Computed values

## delafossite CuN2Ta (R-3m, rhombohedral)
r2SCAN+rVV10 results
computed band gap: 0.71 eV
lab value: band gap = 1.5 eV (delafossite, powder, diffuse reflectance)

## LiNiZn (Imm2, orthorhombic)
DFT (PBEsol) results
net spin moment: 0.00 Bohr magnetons per atom

## LiP2Rh2 (P-4m2, tetragonal), element: Rh
r2SCAN, initial state alone results
mean initial-state Rh 3d5/2 core-level binding energy: 307.87 eV
site-to-site spread (max − min) of Rh 3d5/2 binding energies in the initial-state approximation: 0.10 eV

## CaLa3N (Pm-3m)
DFT (r2SCAN) results
ΔE_f: -0.53 eV atom⁻¹

## CdAlSbTe (R3m)
DFT (r2SCAN) results
high-frequency dielectric constant ε_∞ (r2SCAN): 9.03

## TaTe (P63/m, hexagonal)
optB86b-vdW results
ΔE_f: -0.06 eV atom⁻¹

## Li5Pb4Tl2 (Immm, orthorhombic)
r2SCAN+rVV10 results
net spin moment: 0.00 Bohr magnetons per atom

## Bi2NaS4Tl (C2/m, monoclinic)
r2SCAN+rVV10 results
electron effective mass: 0.25 m0

## HNTi2 (R-3m, rhombohedral)
isotropic Eliashberg theory in PBEsol results
isotropic Migdal–Eliashberg critical temperature: 0.0 K

## Pd3Cu2Zn (P-3m1)
DFT (PBEsol) results
ΔE_f: -0.32 eV atom⁻¹

## Cd3Pd (I4/mmm, tetragonal)
r2SCAN, for the best-conducting or the mean polarisation results
lowest plasmon energy for the most conductive or the average polarisation: 8.34 eV

## Ag2Ge2Sr (I4/mmm, tetragonal)
phonons alone in PBEsol, at 300 K results
electron MFP at room temperature: 12.7 nm

## HgPtS2 (P21/c)
a calculation of effective masses (r2SCAN on HSE06's structure, without spin-orbit coupling) results
m_h* along the lightest direction: 0.69 m0
hole effective mass in the heaviest direction: 2.38 m0
VB1–VB2 splitting at the VBM: 0.48 eV
minimum energy separation to the next conduction band for states near the CBM: 0.82 eV
minimum splitting between the top two valence bands near the VBM: 0.02 eV

## Ba3NbAs3Se (Pnma)
an independent-particle absorption spectrum (r2SCAN+rVV10, shifted to HSE06's gap) results
theoretical maximum solar cell efficiency for a film 100 nm thick: 19.8 %
birefringence at 589 nm: 0.597
refractive index n (λ = 589 nm): 4.13
computed energy of the absorption threshold above the fundamental gap: 0.26 eV

## Ge3I2Te2 (R-3m, rhombohedral)
r2SCAN+rVV10 results
electron effective mass: 0.59 m0

## Ga4K2Na6Ni3 (P-3m1, trigonal)
r2SCAN+rVV10 results
ΔE_f: -0.14 eV atom⁻¹